Relaxed structures from a DFT study of interstitial Cl in Si2CN4 (Aea2)

They can include metastable forms and reference structures, such as a clean host or a free molecule. Learned potentials proposed many of the starting structures, and made any amorphous part.

A periodic cell (C12ClN48Si24, charge -3), relaxed in r2SCAN with forces of up to 0.33 eV/Å left:
85
Lattice="10.9346 0 0 5.4673 -6.963 -7.2743 5.4673 6.963 -7.2743" pbc="T T T"
C 10.959 -0.056 -14.371
C 16.168 0.049 -14.127
C 19.137 0.024 -12.007
N 19.092 1.23 -11.998
N 13.952 -1.24 -11.915
N 19.181 -1.181 -11.937
C 13.617 -0.079 -11.931
N 13.265 1.076 -11.888
Si 7.692 -4.138 -9.776
Si 15.866 -2.917 -9.784
Si 10.383 -2.707 -9.768
Si 16.925 2.792 -9.761
Si 11.511 2.939 -9.756
Si 13.136 -4.356 -9.71
Si 8.724 4.14 -9.746
N 16.262 -1.271 -9.587
C 16.428 -0.073 -9.599
N 16.602 1.122 -9.561
N 10.558 -1.032 -9.545
C 10.811 0.146 -9.55
N 11.029 1.331 -9.496
N 11.614 -3.594 -9.066
N 13.015 3.256 -9.054
N 17.107 -3.842 -9.019
N 14.379 -3.271 -9.016
N 8.868 -3.147 -9.03
N 7.548 3.104 -9.012
N 15.737 3.748 -9.017
N 10.261 3.898 -9.006
N 12.725 -5.476 -8.393
N 13.559 6.235 -7.709
Si 11.597 -4.313 -7.458
Si 14.226 -2.813 -7.369
Si 13.16 2.885 -7.416
Si 15.894 4.107 -7.367
Si 6.005 -4.199 -7.34
Si 8.784 -2.905 -7.322
Si 7.663 2.74 -7.327
Si 10.381 4.189 -7.31
N 13.981 -1.14 -7.203
C 13.72 0.04 -7.222
N 13.469 1.219 -7.201
N 5.543 -5.81 -7.098
C 8.166 -0.099 -7.071
N 8.008 1.098 -7.103
N 8.305 -1.294 -6.995
N 5.478 5.702 -7.019
N 10.479 5.829 -6.975
N 10.836 -5.724 -6.663
N 10.326 -3.209 -6.677
N 7.544 -3.908 -6.614
N 15.753 -3.174 -6.596
N 6.154 3.113 -6.581
N 11.659 3.261 -6.609
N 8.891 3.682 -6.573
N 14.406 3.726 -6.571
N 12.985 -3.646 -6.537
Si 10.438 -2.918 -4.995
Si 11.516 2.76 -4.967
Si 7.704 -4.205 -4.909
Si 13.176 -4.101 -4.921
Si 4.969 -2.784 -4.926
N 11.415 1.076 -4.91
Si 5.973 2.877 -4.879
Si 8.727 4.055 -4.892
Si 14.186 4.175 -4.939
C 11.1 -0.093 -4.844
N 10.825 -1.26 -4.743
N 5.274 -1.13 -4.715
C 5.405 0.068 -4.658
N 5.5 1.267 -4.551
N 11.675 -3.805 -4.151
N 6.198 -3.712 -4.174
N 8.98 -3.342 -4.226
N 12.996 3.181 -4.172
N 10.262 3.661 -4.184
N 4.767 3.903 -4.181
N 3.466 -3.153 -4.146
N 7.453 3.223 -4.129
Cl 8.856 0.944 -3.284
Si 8.729 -2.472 -2.584
C 2.699 -0.011 -2.268
N 2.749 -1.217 -2.234
N 2.642 1.194 -2.249
C 7.735 0.349 -0.755

A periodic cell (C12ClN48Si24, charge -2, atomic moments summing to 0.5 μB), relaxed in r2SCAN with forces of up to 0.16 eV/Å left:
85
Lattice="10.9346 0 0 5.4673 -6.963 -7.2743 5.4673 6.963 -7.2743" pbc="T T T"
C 16.438 -0.082 -14.383
C 21.599 0.056 -14.343
N 19.18 -1.269 -11.888
C 19.076 -0.068 -11.891
N 18.959 1.133 -11.828
N 13.472 1.274 -11.424
C 13.784 0.098 -11.224
N 14.113 -1.059 -11.031
Si 13.155 -4.046 -9.771
Si 7.65 -4.187 -9.686
Si 10.387 -2.811 -9.697
Si 15.886 -2.773 -9.708
Si 11.489 2.837 -9.734
Si 16.918 2.818 -9.695
Si 8.74 4.113 -9.725
Si 14.199 4.2 -9.736
C 10.923 0.017 -9.481
N 10.699 -1.169 -9.436
C 16.44 -0.002 -9.387
N 11.11 1.207 -9.448
N 16.489 1.206 -9.415
N 16.423 -1.206 -9.275
N 11.64 -3.748 -8.964
N 7.512 3.166 -8.966
N 12.984 3.239 -8.959
N 10.251 3.763 -8.974
N 15.714 3.834 -8.975
N 17.085 -3.791 -8.946
N 8.882 -3.219 -8.945
N 14.387 -3.184 -8.932
Si 5.974 -4.157 -7.272
Si 11.482 -4.209 -7.309
Si 8.72 -2.884 -7.257
Si 14.2 -2.853 -7.27
Si 7.68 2.805 -7.274
Si 13.143 2.782 -7.307
Si 10.404 4.057 -7.277
Si 15.827 4.194 -7.287
N 13.517 1.135 -7.166
N 11.106 -5.841 -7.116
C 8.099 -0.068 -7.052
C 13.625 -0.061 -7.091
N 7.822 1.104 -7.089
N 15.762 5.867 -7.068
N 5.377 -5.713 -7.038
N 13.717 -1.258 -6.958
N 8.367 -1.248 -6.963
N 10.86 5.684 -7.036
N 6.164 3.281 -6.551
N 7.514 -3.887 -6.516
N 12.998 -3.864 -6.534
N 10.256 -3.254 -6.543
N 15.739 -3.105 -6.531
N 11.651 3.112 -6.532
N 8.98 3.568 -6.501
N 14.365 3.674 -6.509
Cl 7.77 6.228 -6.548
Si 13.14 -4.199 -4.853
Si 4.936 -2.762 -4.857
Si 10.42 -2.845 -4.878
Si 6.044 2.922 -4.869
Si 14.166 4.075 -4.855
Si 8.757 4.467 -4.889
Si 7.686 -4.202 -4.806
Si 11.42 2.809 -4.845
N 10.882 -1.232 -4.652
N 5.231 -1.109 -4.596
C 10.944 -0.025 -4.649
C 5.486 0.075 -4.64
N 11.011 1.177 -4.586
N 5.74 1.256 -4.625
N 11.62 -3.828 -4.109
N 6.164 -3.711 -4.118
N 3.434 -3.231 -4.129
N 8.894 -3.126 -4.138
N 12.97 3.093 -4.099
N 7.514 3.391 -4.13
N 4.757 3.796 -4.101
N 10.276 3.829 -4.096
N 2.934 -1.206 -2.364
N 8.33 -1.134 -2.25
C 8.19 0.066 -2.307
N 8.039 1.261 -2.32
C 2.729 -0.029 -2.245
N 2.537 1.156 -2.123

A periodic cell (C12ClN48Si24, charge -3), relaxed in r2SCAN with forces of up to 0.23 eV/Å left:
85
Lattice="10.9346 0 0 5.4673 -6.963 -7.2743 5.4673 6.963 -7.2743" pbc="T T T"
C 11.039 -0.041 -14.307
C 16.383 0.059 -14.287
N 19.511 -1.148 -11.973
C 19.247 0.022 -11.975
N 19.004 1.195 -11.918
N 13.894 -1.2 -11.838
C 13.749 0.003 -11.85
N 13.602 1.205 -11.801
Si 7.7 -4.271 -9.767
Si 8.645 4.276 -9.76
Si 13.182 -4.225 -9.657
Si 15.928 -2.878 -9.713
Si 10.425 -2.821 -9.693
Si 16.977 2.796 -9.714
Si 11.466 2.897 -9.687
Si 14.248 4.255 -9.672
N 16.291 -1.226 -9.546
C 16.464 -0.034 -9.49
C 10.884 0.05 -9.474
N 11.067 1.247 -9.456
N 10.691 -1.144 -9.448
N 16.634 1.155 -9.379
N 8.948 -3.306 -8.951
N 14.406 -3.186 -8.956
N 7.553 3.159 -8.96
N 13.003 3.218 -8.964
N 10.235 3.897 -8.97
N 17.155 -3.786 -8.928
N 11.677 -3.718 -8.93
N 15.752 3.737 -8.943
Si 6.08 -4.174 -7.269
Si 11.483 -4.081 -7.255
Si 8.789 -2.841 -7.298
Si 14.262 -2.831 -7.285
N 8.272 -1.225 -7.257
Si 7.729 2.807 -7.302
Si 13.158 2.839 -7.295
Si 15.934 4.111 -7.286
Si 10.431 4.182 -7.272
C 8.221 -0.022 -7.208
C 13.727 0.004 -7.088
N 8.15 1.179 -7.138
N 13.52 1.19 -7.106
N 5.716 -5.806 -6.982
N 11.034 -5.702 -6.982
N 13.955 -1.181 -7.042
N 5.439 5.724 -6.992
N 10.779 5.82 -6.955
N 7.59 -3.8 -6.498
N 13.016 -3.75 -6.522
N 15.775 -3.213 -6.531
N 10.31 -3.054 -6.499
N 6.212 3.13 -6.524
N 11.65 3.182 -6.529
N 14.419 3.748 -6.53
N 8.918 3.788 -6.517
Si 13.161 -4.14 -4.851
Si 4.972 -2.838 -4.855
Si 14.27 4.159 -4.865
Si 7.782 -4.097 -4.807
Si 10.556 -2.635 -4.779
Si 11.551 2.7 -4.828
Si 6.031 2.795 -4.841
Si 8.775 4.098 -4.826
N 5.255 -1.184 -4.632
C 5.378 0.013 -4.638
N 5.463 1.218 -4.613
N 11.405 1.102 -4.53
N 11.221 -1.213 -4.362
Cl 8.366 0.046 -4.314
N 11.63 -3.896 -4.126
N 6.23 -3.747 -4.094
N 3.491 -3.249 -4.115
N 8.977 -3.092 -4.081
N 7.538 3.149 -4.077
N 13.02 3.323 -4.106
N 10.28 3.688 -4.101
N 4.851 3.816 -4.105
C 11.748 -0.057 -4.022
C 12.946 -0.065 -2.887
N 2.474 -1.235 -2.527
C 8.262 0.014 -2.406
N 2.462 1.071 -2.395
N 8.456 -1.147 -1.897
N 8.007 1.169 -1.905

A periodic cell (C12ClN48Si24, charge -3), relaxed in r2SCAN with forces of up to 0.26 eV/Å left:
85
Lattice="10.9346 0 0 5.4673 -6.963 -7.2743 5.4673 6.963 -7.2743" pbc="T T T"
C 10.828 0.042 -14.336
C 16.38 0.005 -14.272
N 13.791 -1.193 -11.94
N 19.395 -1.179 -11.864
C 13.643 0.001 -11.907
C 19.21 0.02 -11.876
N 13.497 1.194 -11.807
N 19.026 1.219 -11.844
Si 13.099 -4.147 -9.697
Si 10.372 -2.854 -9.709
Si 15.854 -2.805 -9.686
Si 11.434 2.816 -9.707
Si 16.963 2.856 -9.695
Si 14.185 4.135 -9.706
Si 8.729 4.257 -9.674
Si 7.684 -4.184 -9.639
N 10.833 -1.214 -9.603
C 10.951 -0.018 -9.511
C 16.358 0.03 -9.479
N 16.536 1.221 -9.514
N 16.151 -1.158 -9.409
N 11.1 1.177 -9.393
N 14.343 -3.218 -8.957
N 7.538 3.173 -8.954
N 12.953 3.199 -8.951
N 15.702 3.79 -8.951
N 11.597 -3.784 -8.916
N 17.074 -3.753 -8.941
N 8.857 -3.098 -8.919
N 10.251 3.797 -8.934
Si 5.985 -4.125 -7.267
Si 14.184 -2.84 -7.286
Si 7.649 2.724 -7.255
Si 13.123 2.819 -7.283
Si 10.381 4.136 -7.261
Si 15.854 4.167 -7.272
Si 11.423 -4.119 -7.236
Si 8.642 -2.655 -7.213
N 13.73 -1.214 -7.191
C 13.629 -0.014 -7.195
N 13.514 1.185 -7.182
N 16.071 5.823 -7.062
N 11.054 -5.758 -6.954
N 5.532 -5.733 -6.991
N 7.898 1.138 -6.951
N 10.797 5.766 -6.963
N 8.197 -1.148 -6.812
N 7.51 -3.843 -6.531
N 12.964 -3.781 -6.505
N 15.675 -3.179 -6.539
N 10.222 -3.117 -6.517
C 7.587 -0.035 -6.458
N 11.621 3.172 -6.511
N 6.158 3.297 -6.529
N 8.891 3.732 -6.511
N 14.339 3.767 -6.515
C 6.379 -0.09 -5.333
N 5.951 -1.286 -5.003
Si 7.644 -4.142 -4.854
Si 5.073 -2.655 -4.894
Si 6.038 2.671 -4.91
Si 8.709 4.132 -4.857
Si 13.206 -4.074 -4.817
Si 10.391 -2.785 -4.846
N 5.94 1.04 -4.825
Si 11.445 2.839 -4.825
Si 14.21 4.099 -4.822
C 10.822 0.048 -4.584
N 10.918 1.251 -4.565
N 10.691 -1.149 -4.529
Cl 13.9 0.081 -4.331
N 6.13 -3.827 -4.098
N 11.653 -3.724 -4.097
N 8.892 -3.208 -4.091
N 3.486 -3.063 -4.104
N 7.498 3.21 -4.073
N 12.949 3.197 -4.064
N 4.765 3.63 -4.09
N 10.243 3.849 -4.098
C 2.77 0.037 -2.414
N 8.352 -1.197 -2.175
C 8.162 -0.008 -2.196
N 7.986 1.182 -2.137
N 2.9 -1.14 -1.919
N 2.534 1.198 -1.925

A periodic cell (C24ClN96Si48, charge -3), relaxed in r2SCAN with forces of up to 0.11 eV/Å left:
169
Lattice="0 -13.9259 0 0 0 -14.5487 10.9346 -6.963 -7.2743" pbc="T T T"
N 10.8 -8.153 -21.567
C 10.909 -6.948 -21.588
N 10.293 -16.986 -21.044
Si 7.76 -17.99 -19.376
Si 8.723 -9.804 -19.378
Si 10.541 -16.573 -19.313
C 8.238 -6.935 -19.158
N 8.395 -8.136 -19.129
N 8.077 -5.734 -19.139
Cl 8.301 -13.901 -18.885
N 6.205 -17.631 -18.66
N 10.221 -10.245 -18.659
N 8.96 -17.015 -18.631
N 7.465 -10.743 -18.646
Si 8.774 -16.625 -16.951
C 8.21 -13.921 -16.969
Si 7.659 -11.2 -16.964
Si 10.397 -9.847 -16.996
Si 4.939 -9.749 -16.973
Si 6.044 -4.096 -16.994
N 10.749 -8.202 -16.785
C 5.472 -6.923 -16.766
N 5.651 -5.732 -16.779
N 5.287 -8.114 -16.698
C 10.915 -7.009 -16.747
N 8.415 -15.072 -16.453
N 7.946 -12.766 -16.483
N 7.546 -17.688 -16.242
N 10.273 -17.136 -16.215
N 6.138 -10.727 -16.23
N 8.87 -10.159 -16.241
N 3.419 -10.12 -16.23
N 4.793 -3.174 -16.23
Si 7.693 -18.061 -14.577
Si 10.433 -16.763 -14.56
Si 4.952 -16.741 -14.553
Si 5.995 -11.106 -14.563
Si 8.734 -9.806 -14.573
Si 0.509 -11.069 -14.515
Si 3.26 -9.784 -14.545
Si 2.196 -4.143 -14.532
N 5.32 -15.113 -14.305
C 5.466 -13.916 -14.317
N 0.083 -12.707 -14.291
N 5.582 -12.718 -14.254
N 2.894 -8.158 -14.288
N 8.398 -8.163 -14.294
C 2.743 -6.963 -14.326
C 8.213 -6.972 -14.338
N 2.621 -5.765 -14.335
N 8.027 -5.78 -14.317
N 10.842 -15.161 -14.211
N 6.18 -17.702 -13.804
N 8.918 -17.133 -13.795
N 2.049 -10.763 -13.812
N 7.499 -10.732 -13.793
N 10.242 -10.178 -13.802
N 4.782 -10.128 -13.815
N 0.676 -3.831 -13.787
N 3.437 -3.178 -13.81
Si 8.758 -16.747 -12.135
Si 2.198 -11.114 -12.125
Si 7.644 -11.104 -12.123
Si 4.909 -9.781 -12.133
Si 10.393 -9.807 -12.137
Si 0.561 -4.292 -12.079
Si 6.023 -4.14 -12.125
Si 3.284 -2.809 -12.128
N 3.062 -15.085 -11.909
N 8.394 -15.116 -11.87
C 2.85 -13.903 -11.94
C 8.207 -13.924 -11.9
N 2.673 -12.717 -11.922
N 8.02 -12.734 -11.858
N 5.321 -8.156 -11.89
N 10.759 -8.174 -11.884
C 5.487 -6.963 -11.904
C 10.927 -6.981 -11.887
N 5.688 -5.773 -11.876
N 0.424 -5.881 -11.742
N 0.282 -8.2 -11.603
N 7.537 -17.696 -11.371
N 10.269 -17.11 -11.377
N 0.663 -10.895 -11.404
N 6.134 -10.742 -11.384
N 3.419 -10.157 -11.402
N 8.881 -10.151 -11.372
N 2.038 -3.663 -11.385
N 4.806 -3.186 -11.377
C 0.781 -7.039 -11.247
C 1.97 -7.041 -10.099
Si 3.107 -9.661 -9.751
Si 2.176 -4.285 -9.769
Si 7.687 -18.031 -9.69
Si 4.909 -16.755 -9.695
Si 10.431 -16.751 -9.702
Si 0.531 -11.16 -9.712
Si 5.917 -11.048 -9.703
Si 8.72 -9.765 -9.701
N 2.42 -8.202 -9.696
N 2.433 -5.901 -9.631
N 10.805 -15.119 -9.475
C 5.387 -13.893 -9.462
N 8.42 -8.119 -9.473
C 8.214 -6.931 -9.48
N 5.203 -15.089 -9.444
N 0.141 -12.781 -9.367
N 5.568 -12.696 -9.425
N 8.018 -5.744 -9.434
N 2.06 -10.838 -8.963
N 7.447 -10.66 -8.97
N 4.703 -10.042 -8.991
N 3.423 -3.296 -8.961
N 6.19 -17.643 -8.933
N 8.935 -17.115 -8.94
N 10.226 -10.147 -8.931
N 0.692 -3.791 -8.942
Si 8.781 -16.681 -7.265
Si 2.208 -11.155 -7.296
Si 7.632 -11.042 -7.301
Si 4.878 -9.729 -7.311
Si 0.533 -4.186 -7.294
Si 6.044 -4.102 -7.258
Si 3.256 -2.882 -7.311
N 8.322 -15.062 -7.238
C 8.178 -13.867 -7.218
N 8.012 -12.675 -7.198
Si 10.407 -9.798 -7.238
N 2.858 -15.172 -7.09
C 2.727 -13.974 -7.058
N 2.591 -12.777 -6.96
N 5.223 -8.103 -6.982
C 0.026 -7 -7.009
C 5.461 -6.921 -7.038
N 0.15 -5.801 -6.974
N 5.721 -5.743 -7.014
N 7.557 -17.644 -6.511
N 0.697 -10.798 -6.523
N 6.121 -10.686 -6.548
N 3.399 -10.158 -6.527
N 8.863 -10.11 -6.527
N 2.042 -3.818 -6.513
N 4.782 -3.177 -6.527
Si 4.94 -16.715 -4.857
Si 0.543 -11.13 -4.851
Si 5.959 -11.07 -4.869
Si 3.243 -9.788 -4.859
Si 2.199 -4.155 -4.842
C 5.318 -13.863 -4.666
N 5.399 -12.658 -4.67
N 5.162 -15.058 -4.616
N 2.805 -8.175 -4.606
C 2.684 -6.977 -4.61
N 0.158 -12.752 -4.549
N 2.554 -5.78 -4.541
N 2.053 -10.777 -4.09
N 4.767 -10.071 -4.106
N 0.685 -3.779 -4.088
N 3.435 -3.207 -4.096
Si 2.21 -11.108 -2.408
Si 0.524 -4.132 -2.408
Si 3.276 -2.829 -2.424
N 2.899 -15.123 -2.183
C 2.746 -13.927 -2.184
C 0.017 -6.96 -2.205
N 0.167 -5.765 -2.163
N 2.587 -12.733 -2.127
N 0.699 -10.751 -1.661
N 2.04 -3.767 -1.667

A periodic cell (C24ClN96Si48, charge -2, atomic moments summing to 0.5 μB), relaxed in r2SCAN:
169
Lattice="0 -13.9259 0 0 0 -14.5487 10.9346 -6.963 -7.2743" pbc="T T T"
N 10.804 -19.613 -21.589
C 10.687 -6.891 -21.612
N 10.264 -17.009 -21.08
Si 7.706 -18.091 -19.405
Si 10.401 -16.649 -19.402
Si 8.692 -9.802 -19.413
C 10.924 -13.817 -19.18
N 8.218 -8.192 -19.17
C 8.174 -6.987 -19.174
N 10.69 -15.004 -19.119
N 8.115 -5.782 -19.111
N 8.887 -17.077 -18.659
N 10.217 -10.085 -18.66
N 7.493 -10.788 -18.65
Si 8.728 -16.746 -16.978
Si 7.656 -11.125 -16.973
Si 4.918 -9.818 -16.958
Si 10.375 -9.723 -16.987
Si 6.012 -4.17 -16.979
C 10.883 -20.824 -16.734
N 8.317 -15.134 -16.689
C 8.181 -13.938 -16.723
N 8.045 -12.741 -16.694
N 5.295 -8.189 -16.705
N 10.651 -8.083 -16.7
C 5.475 -6.997 -16.738
N 5.657 -5.805 -16.712
N 4.794 -3.196 -16.254
N 7.531 -17.742 -16.232
N 10.244 -17.068 -16.226
N 6.14 -10.785 -16.22
N 3.405 -10.163 -16.211
N 8.869 -10.146 -16.23
Si 7.695 -18.094 -14.55
Si 4.951 -16.805 -14.556
Si 10.406 -16.727 -14.552
Si 5.967 -11.17 -14.544
Si 0.503 -11.109 -14.525
Si 3.23 -9.813 -14.524
Si 8.704 -9.812 -14.55
Si 2.214 -4.115 -14.544
N 2.349 -5.815 -14.363
N 5.482 -15.203 -14.337
N 10.774 -15.099 -14.264
C 5.514 -13.998 -14.334
N 5.622 -12.793 -14.275
N 2.873 -8.176 -14.268
N 8.312 -8.193 -14.262
C 2.62 -6.99 -14.337
C 8.217 -6.991 -14.317
N 8.126 -5.79 -14.312
Cl 2.423 -14.476 -14.03
N 6.188 -17.77 -13.809
N 8.901 -17.109 -13.802
N 2.034 -10.815 -13.777
N 7.494 -10.792 -13.805
N 4.765 -10.174 -13.806
N 10.232 -10.154 -13.811
N 0.694 -3.651 -13.824
N 3.515 -3.344 -13.778
Si 8.729 -16.766 -12.125
Si 2.2 -11.149 -12.065
Si 7.638 -11.136 -12.127
Si 4.92 -9.771 -12.139
Si 10.383 -9.792 -12.136
Si 5.972 -4.132 -12.12
Si 0.563 -4.018 -12.146
Si 3.281 -2.53 -12.142
N 8.366 -15.139 -11.86
C 8.173 -13.951 -11.879
N 5.369 -8.159 -11.912
N 10.709 -8.154 -11.881
C 5.476 -6.957 -11.902
C 10.898 -6.964 -11.911
N 0.212 -5.669 -11.904
N 7.987 -12.761 -11.836
N 5.599 -5.76 -11.827
N 7.523 -17.743 -11.385
N 10.248 -17.101 -11.371
N 2.524 -12.638 -11.412
N 6.131 -10.751 -11.38
N 0.675 -10.648 -11.378
N 8.877 -10.187 -11.388
N 3.402 -10.06 -11.392
N 2.048 -3.615 -11.401
N 4.809 -3.121 -11.379
C 2.802 -13.831 -11.284
N 3.091 -15 -11.101
Si 2.206 -4.045 -9.757
Si 7.674 -18.085 -9.707
Si 4.958 -16.713 -9.711
Si 10.405 -16.736 -9.693
Si 0.538 -11.057 -9.722
Si 5.963 -11.121 -9.707
Si 8.701 -9.798 -9.718
Si 3.263 -9.715 -9.713
N 10.755 -15.094 -9.455
C 10.917 -13.897 -9.486
N 8.246 -8.183 -9.533
C 8.165 -6.981 -9.505
C 2.737 -6.889 -9.503
N 2.518 -5.705 -9.535
C 5.503 -13.942 -9.406
N 0.137 -12.671 -9.409
N 5.57 -12.736 -9.433
N 2.954 -8.077 -9.406
N 8.071 -5.781 -9.43
N 5.476 -15.145 -9.291
N 6.16 -17.745 -8.963
N 8.889 -17.105 -8.957
N 7.491 -10.772 -8.959
N 4.769 -10.125 -8.952
N 10.227 -10.107 -8.968
N 0.691 -3.693 -8.971
N 2.029 -10.654 -8.944
N 3.455 -3.179 -8.938
Si 8.735 -16.756 -7.28
Si 2.194 -11.09 -7.297
Si 7.641 -11.139 -7.284
Si 4.923 -9.796 -7.273
Si 10.353 -9.715 -7.286
Si 6.018 -4.168 -7.292
Si 0.538 -4.111 -7.315
Si 3.289 -2.817 -7.281
C 8.131 -13.963 -7.052
C 2.75 -13.92 -7.063
N 2.56 -12.728 -7.081
N 10.336 -8.048 -7.055
C 0.005 -6.944 -7.075
N 0.172 -5.75 -7.104
N 8.291 -15.154 -7.009
N 2.939 -15.11 -6.981
N 7.956 -12.773 -7.033
N 5.306 -8.179 -6.977
C 5.474 -6.986 -7.027
N 5.642 -5.794 -7.007
N 7.537 -17.751 -6.534
N 6.131 -10.773 -6.523
N 0.686 -10.737 -6.527
N 3.414 -10.151 -6.515
N 8.867 -10.211 -6.524
N 2.042 -3.765 -6.539
N 4.798 -3.211 -6.536
Si 4.96 -16.803 -4.862
Si 0.522 -11.105 -4.855
Si 2.19 -4.155 -4.872
Si 5.979 -11.148 -4.847
Si 3.258 -9.803 -4.841
N 5.35 -15.175 -4.605
C 5.47 -13.976 -4.627
N 5.596 -12.776 -4.593
N 0.142 -12.735 -4.617
N 2.905 -8.175 -4.568
C 2.696 -6.989 -4.636
N 2.478 -5.806 -4.648
N 6.18 -17.765 -4.112
N 2.026 -10.746 -4.097
N 4.767 -10.176 -4.09
N 0.688 -3.762 -4.111
N 3.457 -3.277 -4.125
N 2.959 -15.107 -2.509
Si 3.285 -2.828 -2.465
Si 2.186 -11.126 -2.417
Si 0.532 -4.105 -2.425
C 2.744 -13.936 -2.335
N 2.546 -12.75 -2.241
N 0.134 -5.738 -2.194
N 0.688 -10.727 -1.661
N 2.049 -3.753 -1.689

A periodic cell (C24ClN96Si48, charge -3), relaxed in r2SCAN:
169
Lattice="0 -13.9259 0 0 0 -14.5487 10.9346 -6.963 -7.2743" pbc="T T T"
N 10.771 -8.148 -21.573
N 10.259 -17.094 -21.067
Si 7.678 -18.043 -19.388
Si 10.427 -16.714 -19.391
Si 8.722 -9.763 -19.395
C 10.83 -13.869 -19.172
N 10.898 -12.664 -19.153
N 8.303 -8.142 -19.165
C 8.17 -6.945 -19.177
N 10.697 -15.067 -19.148
N 8.031 -5.749 -19.143
N 6.164 -17.679 -18.643
N 8.914 -17.106 -18.638
N 7.524 -10.743 -18.641
N 10.234 -10.068 -18.638
Si 8.727 -16.749 -16.953
Si 4.945 -9.789 -16.978
Si 6.014 -4.14 -16.962
Si 7.696 -11.068 -16.946
Si 10.378 -9.715 -16.945
C 5.455 -6.964 -16.757
N 5.607 -5.769 -16.775
N 8.329 -15.111 -16.723
C 8.213 -13.908 -16.741
N 8.09 -12.707 -16.711
N 5.278 -8.156 -16.711
N 10.792 -8.091 -16.729
N 7.528 -17.74 -16.216
N 10.269 -17.05 -16.238
N 6.159 -10.751 -16.239
N 3.436 -10.183 -16.249
N 8.854 -10.041 -16.2
N 4.766 -3.191 -16.227
Si 10.392 -16.716 -14.552
Si 5.997 -11.101 -14.553
Si 3.281 -9.792 -14.573
Si 2.181 -4.143 -14.566
Si 7.659 -18.186 -14.508
Si 4.919 -16.743 -14.54
Si 0.553 -11.091 -14.537
Si 8.633 -9.616 -14.484
N 2.82 -8.171 -14.487
C 2.692 -6.975 -14.487
N 2.54 -5.78 -14.48
C 5.375 -13.906 -14.36
N 5.172 -15.091 -14.336
N 10.721 -15.075 -14.275
C 0 -13.916 -14.323
C 10.885 -13.878 -14.295
N 0.162 -12.722 -14.29
N 5.553 -12.717 -14.338
N 7.932 -5.835 -14.19
N 8.175 -8.123 -14.072
N 6.163 -17.617 -13.811
N 8.9 -17.14 -13.809
N 7.528 -10.844 -13.831
N 2.066 -10.743 -13.797
N 4.771 -10.141 -13.833
N 10.211 -10.061 -13.806
N 0.671 -3.78 -13.799
N 3.396 -3.202 -13.799
C 7.59 -7.005 -13.708
C 6.39 -7.058 -12.582
Si 5.101 -9.629 -12.18
N 5.962 -8.252 -12.247
Si 6.05 -4.304 -12.188
Si 8.729 -16.762 -12.142
Si 7.655 -11.118 -12.142
Si 2.308 -11.044 -12.106
Si 10.364 -9.745 -12.138
N 5.955 -5.933 -12.068
Si 0.5 -4.111 -12.107
Si 3.273 -2.866 -12.106
C 10.926 -20.869 -11.891
N 2.987 -15.111 -11.863
N 8.408 -15.12 -11.895
C 2.815 -13.911 -11.883
C 8.239 -13.927 -11.899
N 2.644 -12.709 -11.855
N 8.082 -12.735 -11.831
N 10.764 -8.134 -11.797
Cl 2.954 -6.874 -11.612
N 7.511 -17.669 -11.357
N 10.259 -17.106 -11.38
N 6.139 -10.821 -11.385
N 0.75 -10.682 -11.386
N 8.873 -10.146 -11.373
N 3.515 -10.026 -11.403
N 2.004 -3.769 -11.354
N 4.774 -3.336 -11.389
Si 7.67 -18.071 -9.713
Si 4.931 -16.817 -9.742
Si 10.404 -16.741 -9.708
Si 5.981 -11.141 -9.719
Si 0.574 -11.043 -9.71
Si 8.702 -9.785 -9.71
Si 3.309 -9.639 -9.716
C 2.768 -6.926 -9.708
Si 2.177 -4.216 -9.67
N 5.328 -15.172 -9.537
N 10.769 -15.106 -9.451
C 5.477 -13.974 -9.501
C 0.01 -13.86 -9.477
C 10.926 -13.911 -9.489
N 0.186 -12.668 -9.465
C 8.197 -6.962 -9.458
N 5.633 -12.779 -9.401
N 8.35 -8.158 -9.418
N 8.076 -5.763 -9.408
N 2.962 -8.088 -9.206
N 2.471 -5.787 -9.204
N 7.505 -10.769 -8.954
N 2.091 -10.699 -8.986
N 4.803 -10.147 -8.952
N 10.225 -10.138 -8.954
N 3.412 -3.18 -8.966
N 6.161 -17.732 -8.938
N 8.897 -17.105 -8.947
N 0.654 -3.738 -8.945
Si 8.745 -16.746 -7.276
Si 2.223 -11.061 -7.317
Si 7.668 -11.104 -7.281
Si 4.953 -9.774 -7.293
Si 10.393 -9.78 -7.282
Si 0.474 -4.094 -7.276
Si 6.001 -4.148 -7.27
Si 3.256 -2.812 -7.301
C 2.749 -13.897 -7.077
N 2.574 -12.704 -7.051
N 2.932 -15.09 -7.04
N 8.376 -15.116 -7.019
C 8.215 -13.921 -7.04
N 8.055 -12.728 -7
N 5.377 -8.166 -6.975
C 5.502 -6.968 -7.014
N 5.658 -5.773 -6.964
N 0.087 -5.718 -6.961
N 7.517 -17.69 -6.517
N 6.161 -10.755 -6.524
N 0.714 -10.698 -6.546
N 3.448 -10.139 -6.527
N 8.882 -10.13 -6.525
N 2.011 -3.733 -6.532
N 4.77 -3.185 -6.53
Si 4.927 -16.747 -4.856
Si 0.54 -11.089 -4.88
Si 3.279 -9.77 -4.864
Si 2.173 -4.121 -4.873
Si 6.013 -11.097 -4.847
N 5.281 -15.11 -4.603
C 5.454 -13.917 -4.62
N 0.183 -12.716 -4.626
N 5.623 -12.724 -4.579
N 2.893 -8.142 -4.602
C 2.719 -6.949 -4.643
N 2.543 -5.756 -4.614
N 2.053 -10.732 -4.116
N 4.792 -10.129 -4.111
N 0.666 -3.758 -4.117
N 3.414 -3.186 -4.111
Si 2.2 -11.103 -2.444
Si 0.511 -4.118 -2.447
Si 3.262 -2.825 -2.436
N 2.902 -15.118 -2.196
C 2.716 -13.929 -2.222
N 2.526 -12.74 -2.196
N 0.147 -5.753 -2.194
N 0.696 -10.731 -1.673
N 2.014 -3.742 -1.689
